{"compound": "otavite (CdCO3)", "method": "revPBE+D3", "isotropic modulus of rigidity [GPa]": 33.6, "effective isotropic Young modulus Y [GPa]": 90.1, "aggregate Poisson's ratio": 0.343, "second-order elastic constant C11 [GPa]": 180, "second-order elastic constant C12 [GPa]": 94.0, "second-order elastic constant C13 [GPa]": 72.7}
{"compound": "akimotoite (MgSiO3)", "space_group": "R-3", "observed": "shear modulus 132 GPa (single crystal, Brillouin spectroscopy at room conditions), Poisson's ratio 0.24 (akimotoite), C11 472 GPa (ilmenite structure, 298 K), C12 168 GPa (ilmenite structure, 298 K), C13 70 GPa (ilmenite structure, 298 K); MgSiO3 (phase not stated): Young's modulus 90 GPa (ceramic)", "method": "RPBE", "isotropic modulus of rigidity [GPa]": 110, "effective isotropic Young modulus Y [GPa]": 273, "aggregate Poisson's ratio": 0.242, "second-order elastic constant C11 [GPa]": 397, "second-order elastic constant C12 [GPa]": 132, "second-order elastic constant C13 [GPa]": 59.3}
{"compound": "orthorhombic PbHfO3", "space_group": "Pbam", "method": "RPBE", "isotropic modulus of rigidity [GPa]": 63.9, "effective isotropic Young modulus Y [GPa]": 158, "aggregate Poisson's ratio": 0.234, "second-order elastic constant C11 [GPa]": 146, "second-order elastic constant C12 [GPa]": 50.8, "second-order elastic constant C13 [GPa]": 45.0}
{"compound": "TbVO4 (terbium vanadium oxide)", "space_group": "I4_1/amd", "observed": "C11 240 GPa, C12 55 GPa", "method": "vdW-DF3-opt2", "isotropic modulus of rigidity [GPa]": 50.7, "effective isotropic Young modulus Y [GPa]": 135, "aggregate Poisson's ratio": 0.337, "second-order elastic constant C11 [GPa]": 255, "second-order elastic constant C12 [GPa]": 49.0, "second-order elastic constant C13 [GPa]": 85.1}
{"compound": "monoclinic NaNiO2", "method": "r²SCAN+U", "isotropic modulus of rigidity [GPa]": 80.6, "effective isotropic Young modulus Y [GPa]": 199, "aggregate Poisson's ratio": 0.237, "second-order elastic constant C11 [GPa]": 215, "second-order elastic constant C12 [GPa]": 74.7, "second-order elastic constant C13 [GPa]": 59.9}
{"compound": "α-Mn3O4", "method": "revPBE", "isotropic modulus of rigidity [GPa]": 40.9, "effective isotropic Young modulus Y [GPa]": 108, "aggregate Poisson's ratio": 0.325, "second-order elastic constant C11 [GPa]": 229, "second-order elastic constant C12 [GPa]": 74.4, "second-order elastic constant C13 [GPa]": 73.1}
{"compound": "CoFe2O4", "space_group": "Imma", "observed": "CoFe2O4 (Fd-3m): Poisson's ratio 0.307 (polycrystal, 95% dense, ultrasonic longitudinal and transverse speeds)", "method": "vdW-DF2", "isotropic modulus of rigidity [GPa]": 55.1, "effective isotropic Young modulus Y [GPa]": 149, "aggregate Poisson's ratio": 0.348}
{"compound": "L12 ZrRh3", "method": "GGA-PBEsol", "isotropic modulus of rigidity [GPa]": 126, "effective isotropic Young modulus Y [GPa]": 321, "aggregate Poisson's ratio": 0.276, "second-order elastic constant C11 [GPa]": 355, "second-order elastic constant C12 [GPa]": 181, "second-order elastic constant C13 [GPa]": 181}
{"compound": "c-BAs", "observed": "shear modulus 128 GPa (zinc blende, single crystal, from measured elastic constants), Young's modulus 388 GPa (cubic, single crystal), Poisson's ratio 0.22 (cubic), C11 285 GPa (cubic, single crystal, 298 K), C12 76 GPa (single crystal, 295 K, picosecond interferometry)", "method": "revPBE+D3", "isotropic modulus of rigidity [GPa]": 134, "effective isotropic Young modulus Y [GPa]": 307, "aggregate Poisson's ratio": 0.141, "second-order elastic constant C11 [GPa]": 282, "second-order elastic constant C12 [GPa]": 72.3, "second-order elastic constant C13 [GPa]": 72.3}
{"compound": "cubic perovskite TlMnCl3", "method": "vdW-DF-cx", "isotropic modulus of rigidity [GPa]": 19.3, "effective isotropic Young modulus Y [GPa]": 49.6, "aggregate Poisson's ratio": 0.287, "second-order elastic constant C11 [GPa]": 67.5, "second-order elastic constant C12 [GPa]": 24.3, "second-order elastic constant C13 [GPa]": 24.3}
{"compound": "CeS", "space_group": "Fm-3m", "method": "RPBE", "isotropic modulus of rigidity [GPa]": 48.8, "effective isotropic Young modulus Y [GPa]": 118, "aggregate Poisson's ratio": 0.208, "second-order elastic constant C11 [GPa]": 195, "second-order elastic constant C12 [GPa]": 3.6, "second-order elastic constant C13 [GPa]": 3.6}
{"compound": "Cr3Si-type Mo3Si", "observed": "Young's modulus 294.2 GPa (293 K), C11 505 GPa (single crystal, nanoindentation)", "method": "vdW-DF2", "isotropic modulus of rigidity [GPa]": 106, "effective isotropic Young modulus Y [GPa]": 273, "aggregate Poisson's ratio": 0.285, "second-order elastic constant C11 [GPa]": 393, "second-order elastic constant C12 [GPa]": 121, "second-order elastic constant C13 [GPa]": 121}
{"compound": "Au", "space_group": "Fm-3m", "observed": "shear modulus 28 GPa (hard), Young's modulus 78.5 GPa (fcc), Poisson's ratio 0.42 (fcc, as drawn), C11 192.9 GPa (fcc, single crystal, 298 K), C12 166 GPa (single crystal)", "method": "HSE", "isotropic modulus of rigidity [GPa]": 23.4, "effective isotropic Young modulus Y [GPa]": 66.8, "aggregate Poisson's ratio": 0.425, "second-order elastic constant C11 [GPa]": 165, "second-order elastic constant C12 [GPa]": 139, "second-order elastic constant C13 [GPa]": 139}
{"compound": "Ca3Cr2Si3O12", "space_group": "Ia-3d", "observed": "shear modulus 92 GPa (uvarovite garnet), C11 304 GPa (uvarovite, garnet, single crystal, 298 K), C12 91 GPa (uvarovite, garnet, single crystal, 298 K)", "method": "LDA", "isotropic modulus of rigidity [GPa]": 93.8, "effective isotropic Young modulus Y [GPa]": 238, "aggregate Poisson's ratio": 0.268, "second-order elastic constant C11 [GPa]": 319, "second-order elastic constant C12 [GPa]": 96.7, "second-order elastic constant C13 [GPa]": 96.7}
{"compound": "cubic perovskite SrGeO3", "method": "AM05", "isotropic modulus of rigidity [GPa]": 125, "effective isotropic Young modulus Y [GPa]": 304, "aggregate Poisson's ratio": 0.211, "second-order elastic constant C11 [GPa]": 305, "second-order elastic constant C12 [GPa]": 110, "second-order elastic constant C13 [GPa]": 110}
{"compound": "Bi4Si3O12", "space_group": "I-43d", "method": "rev-vdW-DF2", "isotropic modulus of rigidity [GPa]": 52.5, "effective isotropic Young modulus Y [GPa]": 125, "aggregate Poisson's ratio": 0.185, "second-order elastic constant C11 [GPa]": 143, "second-order elastic constant C12 [GPa]": 27.5, "second-order elastic constant C13 [GPa]": 27.5}
{"compound": "galaxite (MnAl2O4)", "observed": "shear modulus 88.7 GPa (single crystal, Brillouin scattering), C11 271.3 GPa (single crystal, Brillouin scattering), C12 164.8 GPa (single crystal, Brillouin scattering)", "method": "PBE+U", "isotropic modulus of rigidity [GPa]": 78.9, "effective isotropic Young modulus Y [GPa]": 206, "aggregate Poisson's ratio": 0.307, "second-order elastic constant C11 [GPa]": 244, "second-order elastic constant C12 [GPa]": 144, "second-order elastic constant C13 [GPa]": 144}
{"compound": "NaAl11O17", "space_group": "P63/mmc", "observed": "Young's modulus 210 GPa (beta alumina, ceramic, nominal composition), Poisson's ratio 0.25 (β-Al2O3), C11 338 GPa (beta alumina, single crystal, inelastic neutron scattering), C12 136 GPa (beta alumina, single crystal, optical interferometry)", "method": "MS2", "isotropic modulus of rigidity [GPa]": 74.6, "effective isotropic Young modulus Y [GPa]": 195, "aggregate Poisson's ratio": 0.303, "second-order elastic constant C11 [GPa]": 342, "second-order elastic constant C12 [GPa]": 133, "second-order elastic constant C13 [GPa]": 70.4}
{"compound": "wurtzite InN", "space_group": "P6_3mc", "observed": "C12 104 GPa (wurtzite, 300 K); InN (P63mc): C11 225 GPa (film, grazing-incidence inelastic x-ray scattering), C13 108 GPa (film, grazing-incidence inelastic x-ray scattering)", "method": "AM05", "isotropic modulus of rigidity [GPa]": 55.4, "effective isotropic Young modulus Y [GPa]": 146, "aggregate Poisson's ratio": 0.317, "second-order elastic constant C11 [GPa]": 215, "second-order elastic constant C12 [GPa]": 103, "second-order elastic constant C13 [GPa]": 85.7}
{"compound": "cubic RbBH4", "space_group": "F-43m", "method": "optB86b-vdW", "isotropic modulus of rigidity [GPa]": 8.58, "effective isotropic Young modulus Y [GPa]": 21.6, "aggregate Poisson's ratio": 0.260, "second-order elastic constant C11 [GPa]": 37.9, "second-order elastic constant C12 [GPa]": 3.6, "second-order elastic constant C13 [GPa]": 3.6}
{"compound": "CeB6", "space_group": "Pm-3m", "observed": "C11 473 GPa (CsCl-type), C12 16 GPa (experiment of Lüthi et al. 1984)", "method": "GGA-PBE", "isotropic modulus of rigidity [GPa]": 119, "effective isotropic Young modulus Y [GPa]": 289, "aggregate Poisson's ratio": 0.215, "second-order elastic constant C11 [GPa]": 480, "second-order elastic constant C12 [GPa]": 13.4, "second-order elastic constant C13 [GPa]": 13.4}
{"compound": "NaMnF3 (sodium manganese fluoride)", "space_group": "Pnma", "method": "vdW-DF-cx", "isotropic modulus of rigidity [GPa]": 26.1, "effective isotropic Young modulus Y [GPa]": 68.6, "aggregate Poisson's ratio": 0.312, "second-order elastic constant C11 [GPa]": 111, "second-order elastic constant C12 [GPa]": 41.5, "second-order elastic constant C13 [GPa]": 49.9}
{"compound": "greenockite (CdS)", "observed": "shear modulus 15 GPa (hexagonal, polycrystal, 293 K), Young's modulus 45 GPa, Poisson's ratio 0.364 (isotropic average of measured elastic constants), C11 90.7 GPa, C12 54 GPa, C13 45.67 GPa (hexagonal, single crystal, 298 K)", "method": "RPBE", "isotropic modulus of rigidity [GPa]": 17.2, "effective isotropic Young modulus Y [GPa]": 46.0, "aggregate Poisson's ratio": 0.337, "second-order elastic constant C11 [GPa]": 71.6, "second-order elastic constant C12 [GPa]": 38.2, "second-order elastic constant C13 [GPa]": 31.1}
{"compound": "alpha-Ti3SiC2", "observed": "shear modulus 144 GPa (polycrystal, 298 K, resonant ultrasound spectroscopy), Young's modulus 340 GPa (298 K), Poisson's ratio 0.2 (298 K)", "method": "r²SCAN+D4", "isotropic modulus of rigidity [GPa]": 151, "effective isotropic Young modulus Y [GPa]": 361, "aggregate Poisson's ratio": 0.194, "second-order elastic constant C11 [GPa]": 389, "second-order elastic constant C12 [GPa]": 92.2, "second-order elastic constant C13 [GPa]": 107}
{"compound": "rutile (TiO2)", "observed": "shear modulus 111 GPa (rutile), Young's modulus 283 GPa (rutile, ceramic), Poisson's ratio 0.28 (296 K, purity 99.6%, sample density 4.01 g/cm3), C11 271.43 GPa (rutile, single crystal, 298 K), C12 175 GPa (single crystal, 300 K), C13 149 GPa (rutile, single crystal, 293 K)", "method": "vdW-DF-cx", "isotropic modulus of rigidity [GPa]": 108, "effective isotropic Young modulus Y [GPa]": 280, "aggregate Poisson's ratio": 0.293, "second-order elastic constant C11 [GPa]": 270, "second-order elastic constant C12 [GPa]": 198, "second-order elastic constant C13 [GPa]": 159}
{"compound": "matlockite-type SrClF", "space_group": "P4/nmm", "observed": "C11 93.8 GPa (ultrasonic and Brillouin scattering), C12 29.6 GPa (ultrasonic and Brillouin scattering)", "method": "r²SCAN+D4", "isotropic modulus of rigidity [GPa]": 28.4, "effective isotropic Young modulus Y [GPa]": 72.8, "aggregate Poisson's ratio": 0.282, "second-order elastic constant C11 [GPa]": 96.4, "second-order elastic constant C12 [GPa]": 29.5, "second-order elastic constant C13 [GPa]": 42.8}
{"compound": "EuO", "space_group": "Fm-3m", "observed": "C11 192 GPa (single crystal, 78 K, ultrasonic velocities), C12 42 GPa (ultrasonic velocity)", "method": "HSE06+D3", "isotropic modulus of rigidity [GPa]": 66.0, "effective isotropic Young modulus Y [GPa]": 163, "aggregate Poisson's ratio": 0.232, "second-order elastic constant C11 [GPa]": 216, "second-order elastic constant C12 [GPa]": 44.2, "second-order elastic constant C13 [GPa]": 44.2}
{"compound": "Ca(OH)2", "space_group": "P-3m1", "observed": "shear modulus 21.2 GPa (single crystal, Brillouin scattering), Young's modulus 51.4 GPa (single crystal, Brillouin scattering), Poisson's ratio 0.225 (portlandite, polycrystal average from single-crystal elastic constants, Brillouin spectroscopy), C11 102 GPa (portlandite, single crystal, Brillouin spectroscopy), C12 32.1 GPa (single crystal, Brillouin scattering), C13 8.9 GPa (single crystal, Brillouin scattering)", "method": "B3LYP", "isotropic modulus of rigidity [GPa]": 16.7, "effective isotropic Young modulus Y [GPa]": 40.9, "aggregate Poisson's ratio": 0.223, "second-order elastic constant C11 [GPa]": 99.2, "second-order elastic constant C12 [GPa]": 29.4, "second-order elastic constant C13 [GPa]": 3.5}
{"compound": "fluorite-type AuGa2", "method": "r²SCAN+D3", "isotropic modulus of rigidity [GPa]": 19.2, "effective isotropic Young modulus Y [GPa]": 54.1, "aggregate Poisson's ratio": 0.406, "second-order elastic constant C11 [GPa]": 114, "second-order elastic constant C12 [GPa]": 87.2, "second-order elastic constant C13 [GPa]": 87.2}
{"compound": "ErPdSb (erbium palladium antimonide)", "space_group": "F-43m", "observed": "Young's modulus 123 GPa (half-Heusler, polycrystal, PEM)", "method": "revPBE+D3", "isotropic modulus of rigidity [GPa]": 51.2, "effective isotropic Young modulus Y [GPa]": 132, "aggregate Poisson's ratio": 0.287, "second-order elastic constant C11 [GPa]": 165, "second-order elastic constant C12 [GPa]": 72.5, "second-order elastic constant C13 [GPa]": 72.5}
{"compound": "fcc Al", "observed": "shear modulus 26 GPa (typical value), Young's modulus 69 GPa (wire), Poisson's ratio 0.34 (pure, soft), C11 108 GPa (fcc, single crystal, 298 K), C12 62 GPa (fcc)", "method": "PBE+D3", "isotropic modulus of rigidity [GPa]": 38.1, "effective isotropic Young modulus Y [GPa]": 99.9, "aggregate Poisson's ratio": 0.311, "second-order elastic constant C11 [GPa]": 132, "second-order elastic constant C12 [GPa]": 66.6, "second-order elastic constant C13 [GPa]": 66.6}
{"compound": "zinc-blende InAs", "space_group": "F-43m", "observed": "shear modulus 28 GPa, Young's modulus 74 GPa, Poisson's ratio 0.3, C11 83.3 GPa (single crystal, 300 K), C12 45.3 GPa (single crystal, 300 K)", "method": "vdW-DF2", "isotropic modulus of rigidity [GPa]": 20.9, "effective isotropic Young modulus Y [GPa]": 52.7, "aggregate Poisson's ratio": 0.262, "second-order elastic constant C11 [GPa]": 55.3, "second-order elastic constant C12 [GPa]": 27.8, "second-order elastic constant C13 [GPa]": 27.8}